Calculated properties

PBEsol gives neutral V$_{Hf}$ (site 1 of 4) in monoclinic Hf$_{2}$CN (#10) (24-atom simulation cell) a density of states N(E) averaged over approximately E$_{F}$ ± 0.4 eV of 0.145 states/eV per atom.
PW91 predicts that cubic NbKO$_{3}$ has a cell volume per atom of 12.9 A^3/atom. In experiments on NbKO3 (P4mm), the volume is 12.98 Å³/atom (diffraction).
PBEsol gives the (11-20) surface of NiAs-type AlAs (P63/mmc) (7.5 Å film) a work function Φ of 5.39 eV.
PBEsol predicts that the (11$\bar{2}$0) face of rhombohedral ordered In$_{0.5}$Ga$_{0.5}$P$_{0.5}$As$_{0.5}$ (#160) (4.1 Å thick layer) has a VBM depth below vacuum of 5.29 eV.
PBE+D3(BJ) gives P$_{S}$ (next to 3 Ta) in trigonal MoTaS$_{2}$Se$_{2}$ (#156) (1-in-8 replacement) a substitutional energy of 1.99 eV.
r2SCAN predicts that a neutral N vacancy (VN) in LiNO3 (R-3c) (40-atom cell) has a computed E$_{LUMO}$ − E$_{HOMO}$ of 1.767 eV.
SevenNet-0 (machine-learned potential) gives a neutral Co-on-Si antisite (10-fold site) in CoAgSi4 (R-3m) (24-atom cell, from the pure elements) (remark: doubtful: it relaxed to a cell whose proportions differ from the given one's by over 8%) a ΔE$_{f}$ of -1.08 eV.
optB88-vdW predicts that the (100) surface of In2AlAs3 (I-4m2) (10.5 Å film) has an E$_{vac}$ − E$_{CBM}$ of 4.10 eV.